Calculated properties

At the DFT-r2SCAN level, MgNi₂WN₄ (No. 139) shows a volume per atom of 9.3 Å³ per atom.
At the DFT-r2SCAN level, Tc₃Ni (No. 194) shows a volume per atom of 13.2 Å³ per atom.
According to r2SCAN+rVV10, double perovskite Cs₂AgAsCl₆ (No. 225) has a volume per atom of 27.7 Å³ per atom.
According to DFT-r2SCAN, FeScO₂(OH)₂ (No. 4) has a volume per atom of 8.9 Å³ per atom.
According to DFT-r2SCAN, pyrite-type FeO₂ has a volume per atom of 8.1 Å³ per atom. Measurements on FeO2 (P1) find a volume of 14.21 Å³/atom (diffraction).
According to DFT-r2SCAN, Sc₅Cl₄F₁₁ (No. 123) has a volume per atom of 19.4 Å³ per atom.
At the DFT-r2SCAN level, Ba₂PdO₄ (No. 139) shows a volume per atom of 15.6 Å³ per atom.
According to r2SCAN+U+rVV10, KCrBr₃ (No. 9) has a volume per atom of 29.1 Å³ per atom.
According to DFT-r2SCAN, NaBeSb (No. 194) has a volume per atom of 23.2 Å³ per atom. When it is measured, the volume is 23.10 Å³/atom (diffraction).
At the DFT-PBE level, AgF₄ (No. 166) shows a volume per atom of 19.1 Å³ per atom.
According to DFT-HSE06, ordered LiSr₀.₅Ca₀.₅F₃ (No. 155) has a volume per atom of 11.3 Å³ per atom.
At the DFT-r2SCAN level, LuPtGe (No. 187) shows a volume per atom of 18.7 Å³ per atom.
According to DFT-r2SCAN, NiAs-type VP (spin polarization neglected) has a volume per atom of 13.3 Å³ per atom. When VP (P63/mmc) is measured, the volume is 13.62 Å³/atom (diffraction).
At the r2SCAN+rVV10 level, Ra₃As₂S₈ (No. 167) shows a volume per atom of 32.2 Å³ per atom.
According to DFT-r2SCAN, Pd₂Si (No. 62) has a volume per atom of 14.2 Å³ per atom. Experiment gives Pd2Si (P-62m) a volume of 13.94 Å³/atom (diffraction).
At the DFT-r2SCAN level, BaZrN₂ (No. 129) shows a volume per atom of 18.3 Å³ per atom.
According to r2SCAN0, magnesite (MgCO₃) (No. 167) has a volume per atom of 9.1 Å³ per atom. In experiments on it, the volume is 9.32 Å³/atom (diffraction).
According to DFT-r2SCAN, KCaF3 (Pm-3m) has a volume per atom of 17.2 Å³ per atom.
According to DFT-PBE, KMn₄Sb₂As (No. 123) has a volume per atom of 23.4 Å³ per atom.
At the DFT-r2SCAN level, B1 LaSb (spin polarization neglected) shows a volume per atom of 35.3 Å³ per atom. In experiments on LaSb (Fm-3m), the volume is 34.35 Å³/atom (diffraction).
According to DFT-r2SCAN, EuHfZr₂N₄ (No. 166) has a volume per atom of 12.8 Å³ per atom.
At the DFT-PBE level, pre-perovskite PbTiO₃ (No. 87) shows a volume per atom of 15.3 Å³ per atom. When it is measured, the volume is 14.65 Å³/atom (293 K, diffraction).
According to DFT-r2SCAN, Na₃Al(BO₃)₂ (No. 147) has a volume per atom of 10.4 Å³ per atom.
At the r2SCAN+rVV10 level, LuAgOSe (Pmn21) shows a volume per atom of 17.5 Å³ per atom.